Computed values

| compound | symmetry | system | functional | remark | result | measured |
|---|---|---|---|---|---|---|
| rhombohedral AlBiO3 | - | - | r²SCAN | - | orientationally averaged effective hole mass (harmonic average) 1.976 mₑ | - |
| Pt2Co3 | P-3m1, #164 | - | PBEsol+DMFT | - | max. long-lived d moment (PM state) 1.181 μB; largest instantaneous d-electron local moment 1.759 μB; ratio of the quasiparticle effective mass to the band mass 2.379 | - |
| AlIn4N3Sb2 | Cm, #8 | - | PET-OMAD-S (machine-learned potential) | - | mean atomic volume 19.8 Å^3/atom | - |
| Al2W5Ti | P-4m2, #115 | - | HSE | - | computed electronic band gap 0.00 eV | - |
| ZnScInO4 | R3m, #160 | - | GGA-PBEsol | without LO-TO splitting | highest-frequency Γ mode without LO–TO splitting 625 cm⁻¹ | - |
| ZnAlInO4 | R3m, #160 | on the lattice of InGaZnO4 | GGA-PBEsol | without LO-TO splitting | highest-frequency Γ mode without LO–TO splitting 643 cm⁻¹ | - |
| GaIn2La3 | P-3m1, #164 | +0.8% biaxial strain in the (11-20) plane | HISS+SOC | - | average DOS within approximately ±0.2 eV of the Fermi level 0.334 states/eV per atom | - |
| Hf5Ga2Si3 | R-3m | - | MACE-MPA-0 (machine-learned potential) | - | mean atomic volume 19.9 Å^3/atom | - |
| Fe2CuSi | Fm-3m, #225 | - | PBEsol+SOC | - | average DOS within approximately ±0.2 eV of the Fermi level 0.962 states/eV per atom; maximum spin magnetic moment on a single atom 1.182 μB; maximum magnitude of the site-projected orbital moment 0.037 μB | - |
| MgBa2B2O6 | R-3m, #166 | - | r²SCAN | - | computed electronic band gap 5.60 eV | - |
| CClN | I4mm, #107 | - | HSE06+D3 | - | mean atomic volume 24.7 Å^3/atom | CClN (Pmmn): volume = 21.63 Å³/atom (diffraction) |
| NiBa3O4 | R-3c, #167 | -0.5% biaxial strain in the (0001) plane | PET-OMat-S (machine-learned potential) | - | ΔE vs. the undeformed cell 0.437 meV/atom; mean biaxial stress (tension positive) -0.707 GPa | - |
| Hg2Mg2CsAs3 | Pmmm, #47 | - | r²SCAN | - | mean atomic volume 27.4 Å^3/atom | - |
| NiCoSi2 | P21/m, #11 | - | GGA-PBEsol | - | mean atomic volume 11.1 Å^3/atom | - |
| Zn3Mg2Se2O3 | P1, #1 | - | r²SCAN | - | mean atomic volume 15.7 Å^3/atom | - |
| ZrSe3 | P21/m, #11 | +3% biaxial strain in the (001) plane, other dimensions held | r2SCAN-L | - | computed minimum vertical band gap 1.117 eV | - |